We ran PET-OMAD-S (machine-learned potential) on TiPt2Al (space group Fm-3m) and found that its mean atomic volume is 14.9 Å³/atom.
When BaCaAg2P2 (space group P-3m1) is calculated with DFT-r2SCAN, the mean atomic volume is 23.3 Å³/atom.
We ran r2SCAN+D4 on AsSe2 (space group C2/m) and found that its mean atomic volume is 25.8 Å³/atom.
We ran DFT-PBEsol on fluorite-type Ga2Pt (space group Fm-3m) (+2% uniaxial strain along [001]) and found that its mean atomic volume is 17.3 Å³/atom. Experiment gives unstrained Ga2Pt (Fm-3m) a volume of 17.21 Å³/atom (diffraction).
When Co2RuSi2 (space group I4/mmm) is calculated with mBEEF, the mean atomic volume is 11.8 Å³/atom.
We ran DFT-r2SCAN on PtSeTe (space group P3m1) and found that its mean atomic volume is 23.8 Å³/atom.
We ran r2SCAN+rVV10 on MnCo3 (space group Pm-3m) and found that its mean atomic volume is 11.6 Å³/atom.
We ran PET-MAD-S 1.6 (machine-learned potential) on zinc telluride (space group R3m) and found that its mean atomic volume is 28.5 Å³/atom. Experiment gives ZnTe (F-43m) a volume of 28.08 Å³/atom (diffraction).
When MgMn6Se5Te2 (space group R3m) is calculated with DFT-r2SCAN (remark: not the ground state), the mean atomic volume is 27.8 Å³/atom.
We ran DFT-HSE06 on Mg3Zr2TiN6 (magnesium zirconium titanium nitride) (space group C2/m) and found that its mean atomic volume is 10.8 Å³/atom.
We ran r2SCAN+rVV10 on Ni3AuIn4 intermetallic (space group Im-3m) and found that its mean atomic volume is 16.2 Å³/atom.
We ran optB88-vdW on ZnSc4Zr (space group P4/mmm) and found that its mean atomic volume is 22.0 Å³/atom.